DFT results

rSCAN gives the Sr-Zn-Al compound SrZn2Al2 (P4/mmm, no. 123) a density of states within about 0.2 eV of the Fermi level of 0.284 states/eV per atom.
PET-OMat-S+D3(BJ) (machine-learned potential) gives BaMgPH (P63mc, no. 186) a volume of 23 Å³ per atom.
r2SCAN predicts that Rb3CO3F (P63/m, no. 176) (remark: doubtful) has a hole mass (harmonic mean over directions) of 4.873 m_e.
TASK predicts that CdHgZn2Te3Se (Cm, no. 8) has an electron effective mass of 0.11 electron masses.
HSE06 gives the Cr-W-Cu-Al compound CrW3Cu4Al4 (I4mm, no. 107) a density of states within about 0.4 eV of the Fermi level of 0.254 states/eV per atom and an energy of mixing from CrCuAl and WCuAl in the P4/nmm structure of 7.509 meV/atom.
Experiment gives MgO (Fm-3m) a volume of 9.34 Å³/atom (diffraction). HSE06 gives magnesium oxide (MgO) (R3m, no. 160) a volume of 12 Å³ per atom.
PET-OMat-S (machine-learned potential) gives Ag2ZnGeS2Te2 (Fmm2, no. 42) a lowest optical phonon at the zone centre (negative if imaginary) of 36.76 cm⁻¹.
r2SCAN predicts that the Ni-Au-Sn compound Ni5AuSn6 (R-3, no. 148) ((0001) in-plane biaxial strain of -2.25%, no out-of-plane cell relaxation) has a lowest optical phonon at the zone centre (negative if imaginary) of 69.66 cm⁻¹.
HSE06 predicts that cubic manganese hexafluorozirconate (under biaxial strain of -0.5% in the (001) plane) has a largest spin moment on one atom of 4.474 μB, an energy relative to the unstrained cell of 0.515 meV/atom and a mean in-plane stress, positive in tension of -0.952 GPa.
PET-OMat-S (machine-learned potential) predicts that calcium cadmium aluminum oxide (CaCdAl8O14) (C2, no. 5) (ε_[010] = -0.75%, uniaxial) has a volume of 13 Å³ per atom.
r2SCAN gives GeSi3 (R3m) (-0.8% biaxial strain in the (0001) plane) a lattice constant a of 3.852 Å, a lattice constant c of 19.07 Å, a density of 3.189 g/cm³, a mean distance to the nearest neighbour of 2.357 Å, a shortest distance from Si to its first shell of neighbours of 2.350 Å and a longest distance from Si to its first shell of neighbours of 2.402 Å.
r2SCAN gives Ti4AuC2S (P-6m2, no. 187) a phonon-limited resistivity at 300 K of 71 μΩ cm.
r2SCAN predicts that KTl2TaO4 (Cm) (-0.5% biaxial strain in the (001) plane) has a longest distance from K to its first shell of neighbours of 2.746 Å and a strain normal to the (001) plane of 0.275 %.
LDA predicts that rubidium silver antimonide (Rb3Ag3Sb2) (R-3m, no. 166) has a volume of 31 Å³ per atom.
AM05 predicts that Cu2CdGeSSe3 (Cm, no. 8) (at 2 GPa) (remark: doubtful: the gap is so narrow that the bands may be crossed or inverted) has a calculated smallest direct gap of 0.060 eV.
r2SCAN gives L12 NiPt3 (Pm-3m) (remark: doubtful) a magnetic moment of 0.4 μB per atom.